Simulation summary

GGA-PBEsol gives delafossite CuGaO2 in R-3m (+0.8% uniaxial strain along [0001]) a calculated VBM–CBM gap of 0.88 eV. In the lab, unstrained CuGaO2 (R-3m) shows a band gap of 2.55 eV (powder, optical absorption).
GGA-PBEsol gives Ce3GaO in Pm-3m, no. 221 a calculated VBM–CBM gap of 0.00 eV.
SCAN+rVV10 gives PdAl2 in Fm-3m, no. 225 a calculated VBM–CBM gap of 0.00 eV.
HSE06 gives ScNbCo4 in F-43m, no. 216 (-1% (110) biaxial strain) a calculated VBM–CBM gap of 0.00 eV.
r²SCAN gives tantalum arsenide in I4_1md, no. 109 ([001], [110] shear strain component = +3%) a calculated VBM–CBM gap of 0.00 eV.
mBEEF predicts that Cs2RbCl3 in P-3m1, no. 164 has a calculated VBM–CBM gap of 5.67 eV.
HSE06 predicts that Fe2CoPb in F-43m, no. 216 has a calculated VBM–CBM gap of 0.00 eV.
LDA gives AlNiP in P-6m2, no. 187 (keeping the MgNiP lattice) a calculated VBM–CBM gap of 0.00 eV.
HSEsol predicts that AgCuMnSiTe4 in I-4, no. 82 has a calculated VBM–CBM gap of 1.23 eV.
GGA-PBEsol gives Ga5AlP4Sb2 in Pmm2, no. 25 a calculated VBM–CBM gap of 0.30 eV.
vdW-DF3-opt1 gives layered antiperovskite Li7O2Br3 a calculated VBM–CBM gap of 4.56 eV.
HSE06 predicts that AgCNS in Pnnm, no. 58 has a calculated VBM–CBM gap of 3.47 eV. When AgCNS (C2/c) is measured, the band gap is 3.4 eV (powder, nanostructure, diffuse reflectance).
r²SCAN+D4 predicts that ordered Ba0.8Sr0.2Te in R-3m, no. 166 (+2.4% strain applied along the [0001] axis) has a calculated VBM–CBM gap of 1.96 eV.
HSE06 gives Zr3V3C5N in P4/mmm, no. 123 a calculated VBM–CBM gap of 0.00 eV.
HSE06 gives Rb3K3TeS2Se3 in R3, no. 146 a calculated VBM–CBM gap of 1.80 eV.
GW (G0W0 from r²SCAN) predicts that monoclinic hafnium oxide in P2_1/c, no. 14 has a calculated VBM–CBM gap of 5.83 eV. In experiments on it, the band gap is 5.8 eV (monoclinic).
GGA-PBEsol predicts that TiSi5Mo2Ru4 in I4/mmm, no. 139 has a calculated VBM–CBM gap of 0.00 eV.
rMGGAC predicts that chalcopyrite silver gallium telluride ([110] axis strained by -2.25%, remaining dimensions unchanged) has a calculated VBM–CBM gap of 1.52 eV. When unstrained AgGaTe2 (I-42d) is measured, the band gap is 1.15 eV.
r²SCANh gives B1 aluminum nitride (-1.5% (111) biaxial strain) a calculated VBM–CBM gap of 6.33 eV. In the lab, unstrained AlN (2H, P63mc) shows a band gap of 6.2 eV (300 K).
GGA-PBEsol gives ordered TiPtPdIn0.5Al0.5 in P-4m2, no. 115 a calculated VBM–CBM gap of 0.00 eV.
HSE06 predicts that Sr2In2O5 in P4/mmm, no. 123 has a calculated VBM–CBM gap of 1.57 eV.
optB86b-vdW predicts that TaNbO2Br4I2 in Cm (+1.6% uniaxial strain along [001]) has a calculated VBM–CBM gap of 0.91 eV.
B1WC predicts that La2ZnTiO6 in R-3 has a calculated VBM–CBM gap of 4.65 eV. In the lab, La2ZnTiO6 (P21/c) shows a band gap of 3.9 eV (powder, diffuse reflectance).
GW (G0W0 from r²SCAN) predicts that ordered AlP0.5Sb0.5 in R3m, no. 160 (at 2 gigapascals) has a calculated VBM–CBM gap of 0.91 eV.
HSE06 gives ordered Ta0.75Nb0.25NiGa in P-43m, no. 215 a calculated VBM–CBM gap of 0.35 eV.
HSE06 predicts that ordered LiMgAl0.5Ga0.5O3 in C2, no. 5 has a calculated VBM–CBM gap of 6.04 eV.
CAM-B3LYP predicts that ordered Rb0.5Na0.5MgP in P4mm, no. 99 has a calculated VBM–CBM gap of 4.66 eV.
N12 gives ordered CdSe0.6Te0.4 in R3m, no. 160 (+1.5% strain applied along the [0001] axis) (remark: doubtful: the gap is so narrow that the bands may be crossed or inverted) a calculated VBM–CBM gap of 0.12 eV. When CdSe0.6Te0.4 (hexagonal, P63mc) is measured, the band gap is 1.55 eV (film, optical absorption).
rev-vdW-DF2 gives Ta3VC2 in Pm a calculated VBM–CBM gap of 0.00 eV.
HSE06 gives Ca2La4CoNi3 in Cm (-1% biaxial strain in the (001) plane) a calculated VBM–CBM gap of 0.00 eV.
OFR2 predicts that Sn2Si7C in R3m, no. 160 (-1.5% (0001) biaxial strain) has a calculated VBM–CBM gap of 0.00 eV.
DD-RSH-CAM predicts that LaAlBr6 in Fm-3m, no. 225 has a calculated VBM–CBM gap of 4.99 eV.